We ran DFT-PBE on a sheet of Zr2Se3S and found that its VBM depth below vacuum is 5.65 eV.

We ran DFT (LDA) on RbW2O6 (space group Fd-3m) ((001) biaxial strain, ε = +1.6%) (remark: doubtful: the average over energy may be far from the value at the Fermi level itself, and can even change the other way) and found that its density of states N(E) averaged over approximately E_F ± 0.4 eV is 0.501 states/eV per atom.

We ran DFT-PBEsol on NiCr2O4 (space group Fd-3m) (+4.5% biaxial strain in the (001) plane, other dimensions held) and found that its density of states N(E) averaged over approximately E_F ± 0.4 eV is 0.539 states/eV per atom, its spin polarization ratio near the Fermi energy is 99.73 %, its largest local spin magnetic moment μ_spin is 2.708 μB, its total energy per atom referenced to zero strain is 47.17 meV per atom and its mean in-plane stress σ_∥ (positive = tensile) is 15.88 GPa. Experiment gives unstrained NiCr2O4 (Fddd) an ordered moment of 1.83 μB (for Ni, 2 K, neutron powder diffraction).

When a sheet of BiSbBr6 is calculated with DFT-PBEsol, the VBM depth below vacuum is 6.73 eV.